Calculations on orthorhombic SrNi2P4 (space group Fddd) with r²SCAN yield a V/N of 17 A^3/atom. With r²SCAN, we obtain for tetragonal ZnIn2SnN4 (space group I-42m) a V/N of 15 A^3/atom. Calculations on orthorhombic Sc3OsC4 (space group Immm) with r²SCAN yield a V/N of 12 A^3/atom. In the lab, it shows a volume of 11.51 Å³/atom (293 K, diffraction). Calculations on rhombohedral GaAl7O12 (space group R-3) with r²SCAN yield a V/N of 9 A^3/atom. With r²SCAN, we obtain for monoclinic CoNi2Sn4 (space group C2/m) a V/N of 18 A^3/atom. Calculations on AgTi3Se6 (space group R-3) with PBEsol yield a V/N of 21 A^3/atom. With r2SCAN+U, we obtain for Li2FeSiO4 (space group Pmn21) a V/N of 10 A^3/atom. Measurements on it find a volume of 10.44 Å³/atom (diffraction). With r2SCAN+rVV10, we obtain for orthorhombic In2Te (space group Pnma) a V/N of 32 A^3/atom.